Computed values

crystal	space group	case	theory	cell volume per atom [A^3/atom]	measured
SnTiHfO6	No. 149	at 3 GPa	PBEsol	11.3	-
SnCu2Te3	No. 44	(001)-plane biaxial strain: -1.6%	PET-MAD-S 1.6 (machine-learned potential)	28.4	-
Al2B3N5	No. 160	(0001)-plane biaxial strain: -1.5%	LDA	7.3	-
Cd4SnS2Te3	No. 160	-	MACE-MPA-0 (machine-learned potential)	34.0	-
HgZn3Se2Te2	P3m1	+3% uniaxial strain along [11-20]	BLYP	30.7	-
CdSiPBi	I212121	+2.4% uniaxial strain along [010]	PBEsol	26.3	-
AlCr6Ge	No. 200	-	HSE06	11.5	-
Au4PdSr	No. 187	-	PET-OMat-S (machine-learned potential)	21.2	-
SnIn2SrO6	No. 148	-	LDA	14.9	-
Rh2Re	No. 71	-	HISS	13.5	-
Sc2InAl3N6	P-3m1	+1.6% biaxial strain in the (0001) plane	PBEsol	10.2	-
Sc2S3	R-3	at 0.5 GPa	SCAN+rVV10	21.4	-
Ta2SrBaN2S4	No. 107	-	PBEsol	19.5	-
TaNb2Mn	Immm	-	HSE06	16.1	-
Cs2KOI	P4/mmm	-	HSE06	37.9	-
Pb8S3Se4Te	R3m	-	r2SCAN	29.0	-
NbY6S12	No. 148	-	r2SCAN	23.5	-
magnesium orthogermanate	No. 36	-	MS1	9.4	Mg2GeO4 (Fd-3m): volume 10.01 Å³/atom (diffraction)
trigonal lithium hexafluorozirconate	-	-	r2SCAN	10.9	volume 11.12 Å³/atom (diffraction)
strontium metaniobate	No. 55	-	PBE0-1/3	13.2	SrNb2O6 (P21/c): volume 13.18 Å³/atom (diffraction)
Zn2SeTe	No. 25	-	Stillinger-Weber (force field)	25.6	-
CsCl-type ruthenium aluminide	-	(110)-plane biaxial strain: -0.5%	r²SCAN-L	13.3	unstrained RuAl (Pm-3m): volume 13.39 Å³/atom (diffraction)
Cu2GaAlS4	I-42m	-	PET-OMAD-S (machine-learned potential)	18.1	-
In2HgTe2Se2	No. 3	-	HSE06	33.0	-
ZnHg5Se2Te4	No. 156	-	Stillinger-Weber (force field)	30.9	-
GaCaN	No. 131	-	r2SCAN	16.8	GaCaN (P4/nmm): volume 16.05 Å³/atom (diffraction)
Au2InAl3	P-4m2	-	optB88-vdW	20.0	-
Ga2Al3P3Se3	No. 25	-	HSE06	22.5	-
CdMgS2	No. 115	-	PBEsol	23.6	-
AuBa2Sb	No. 166	-	PET-MAD-S 1.6+D3(BJ) (machine-learned potential)	34.3	-
AlInPSb	No. 11	-	r2SCAN	23.0	-
Au2GeO3	Cc	-	PBEsol	15.0	-